{"compound": "Ba2OsBiO6", "space_group": "R-3", "system": "-0.75% uniaxial strain along [1-100]", "method": "B3LYP", "remark": "not the ground state", "largest spin moment on one atom [μB]": 1.687}
{"compound": "CsKCaH4", "space_group": "I4mm, no. 107", "method": "GGA-PBEsol", "lattice constant a [Å]": 4.453, "lattice constant c [Å]": 14.70, "density [g/cm³]": 2.462, "mean distance to the nearest neighbour [Å]": 2.440}
{"compound": "CaCuGa3", "space_group": "F222, no. 22", "method": "r²SCAN", "lattice constant a [Å]": 5.820, "lattice constant b [Å]": 5.848, "density [g/cm³]": 5.687, "mean distance to the nearest neighbour [Å]": 2.633, "mean distance from Cu to its 4 nearest neighbours [Å]": 2.517}
{"compound": "1T-SnS2", "system": "-1% [1-100] uniaxial strain", "method": "PET-OMAD-S+D3(BJ) (machine-learned potential)", "mean lattice thermal conductivity at 300 K [W/(m K)]": 10.22, "lattice thermal conductivity across the c axis at 300 K [W/(m K)]": 13.89, "lattice thermal conductivity along the c axis at 300 K [W/(m K)]": 2.887, "mean lattice thermal conductivity at 300 K with a single isotope of each element [W/(m K)]": 10.51, "experimental value": "SnS2 (P-3m1): thermal conductivity = 3.45 W/(m K) (nanostructure, 16 nm, in the basal plane, 295 K, microfabricated thermoelectric measurement platform)"}
{"compound": "NbPt2", "space_group": "Immm, no. 71", "system": "+1% [010] uniaxial strain", "method": "GGA-PBEsol", "remark": "without LO-TO splitting", "top optical phonon [cm-1]": 196}
{"compound": "HfNiSi4", "space_group": "C2/m, no. 12", "method": "PET-OMat-S (machine-learned potential)", "highest zone-centre vibration of the computed cell [cm⁻¹]": 419.4}
{"compound": "Mn4Pd3Cu", "space_group": "P4/mmm", "method": "GGA-PBEsol", "remark": "not the ground state", "lowest optical phonon at the zone centre (negative if imaginary) [cm⁻¹]": 76.71}
{"compound": "TaMo4W", "space_group": "Amm2, no. 38", "method": "EAM (force field)", "transverse speed of sound in a polycrystal [km/s]": 3.006, "elastic Debye temperature [K]": 396.8}